First-principles data

triclinic Fe9O10 in P-1 by G0W0 from HSE06 -> G0W0/HSE06 lowest spin-allowed direct bandgap 1.67 eV, splitting between majority- and minority-spin conduction band edges in HSE06-based G0W0 0.91 eV, G₀W₀(HSE06) fundamental gap 1.62 eV, energy separation between spin-up and spin-down valence band maxima from one-shot GW on HSE06 0.13 eV
In2AlAsSe3 in Cm by DFT-HSE06 -> calculated minimum vertical gap between the valence and conduction bands 1.30 eV, calculated electronic band gap E_g with SOC included 1.14 eV
LuO6RuSr2 double perovskite by DFT-r2SCAN -> largest altermagnetic band splitting 0.10 eV, average altermagnetic spin splitting 0.016 eV, altermagnetic (AM) stabilisation energy ΔE = min(E_non-AM) − min(E_AM) 0.2 meV per magnetic atom
MgPd3P2 in C2/m by DFT-r2SCAN -> E_form -0.54 eV/atom
cubic Cu7Ni in Fm-3m by DFT-r2SCAN -> crystallographic density D_x 9.27 g cm⁻³, energy above the lowest-energy combination of other phases 6 meV/atom, cohesion energy 3.98 eV/atom, electronic density of states at the Fermi level N(E_F) 0.30 per eV per atom
gupeiite (triiron silicide), double counting: fixed, kelvin: 600 by PBEsol+DMFT at 600 K with a fixed double counting, paramagnetic -> E_g (DMFT, paramagnetic) 0.0 eV, maximum persistent local moment μ_loc (one Cartesian component, paramagnetic DMFT) 2.40 μ_B, largest DMFT instantaneous on-site magnetic moment (z component) 2.62 μ_B; vs lab value: Fe3Si (Fm-3m): band gap = 0 eV (metallic, no gap)
MnFe3Al in P21/c, (010) surface by DFT-r2SCAN -> WF 4.58 eV
orthorhombic AlCHf3 in Cmcm by DFT-r2SCAN -> shear modulus μ 109 GPa, elastic modulus 264 GPa
cubic As3Ti4(211) surface in I-43d by DFT-r2SCAN -> E_surf 1.45 J m-2
orthorhombic CaSnSr in Pnma by DFT-HSE06 -> calculated minimum vertical gap between the valence and conduction bands 0.68 eV, calculated electronic band gap E_g with SOC included 0.64 eV
orthorhombic O4RuZn(110) surface in Cmmm by DFT-r2SCAN -> WF 6.25 eV
orthorhombic BCMn2Sc in Cmcm by PBEsol+DMFT at 600 K with a fixed double counting, paramagnetic -> E_g (DMFT, paramagnetic) 0.0 eV, DMFT mass renormalization 1.60, γ per formula unit (DMFT) 19.3 mJ/(mol K²), largest DMFT instantaneous on-site magnetic moment (z component) 2.00 μ_B, maximum persistent local moment μ_loc (one Cartesian component, paramagnetic DMFT) 0.50 μ_B
triclinic F7LiO3V3 in P1 by r2SCAN+U -> E_form -2.90 eV/atom
orthorhombic BaCaSi in Pnma by DFT-r2SCAN -> crystallographic density D_x 3.44 g cm⁻³, energy above the lowest-energy combination of other phases -39 meV/atom, cohesion energy 3.46 eV/atom
monoclinic ditellurium pentoxide (Te2O5) in P21, (001) slab by DFT-r2SCAN -> E_surf 0.54 J m-2
franklinite (ZFO) by DFT-r2SCAN -> altermagnetic (AM) stabilisation energy ΔE = min(E_non-AM) − min(E_AM) -11.1 meV per magnetic atom
Ag2Cu2O3 in I41/amd by DFT-r2SCAN -> crystallographic density D_x 7.03 g cm⁻³, energy above the lowest-energy combination of other phases 6 meV/atom, cohesion energy 3.64 eV/atom
LuBi(BO3)2 in R-3 by DFT-r2SCAN -> crystallographic density D_x 6.88 g cm⁻³, energy above the lowest-energy combination of other phases 11 meV/atom, cohesion energy 6.25 eV/atom
zinc-blende aluminum arsenide in F-43m by a learned potential, at 300 K with vibrations, on a structure that the potential relaxed and DFT didn't -> V(300 K) from an ML potential including phonons 22.69 Å³/atom; vs lab value: volume = 22.67 Å³/atom (diffraction)
triclinic AgP2S6V in P1 by DFT (HSE06) -> energy gap E_g of the HSE06 starting point for one-shot GW 1.72 eV
rhombohedral B6Ni12Tb in R-3m by DFT-r2SCAN (remark: 4f moments left out) -> net magnetization 0.00 μ_B/atom
rhombohedral AlFeH6Li in R3 by DFT-r2SCAN -> first-step weight loss due to H2 release 4.73 %
thallium indium disulfide-III in P63/mmc by DFT-r2SCAN -> shear modulus μ 25 GPa, elastic modulus 65 GPa
Magnéli phase O15V8 by r2SCAN+U -> B_0 207 GPa